PET-MAD-S 1.6 (machine-learned potential) run on Ta2O5 [Cmmm, orthorhombic], +0.75% biaxial strain in the (001) plane finished: mean atomic volume = 14.0 A^3/atom [measured: unstrained Ta2O5 (Pmmm): volume 12.73 Å³/atom (diffraction)]
PET-OMat-S (machine-learned potential) run on CoPt2Fe [P4/mmm] finished: mean atomic volume = 13.7 A^3/atom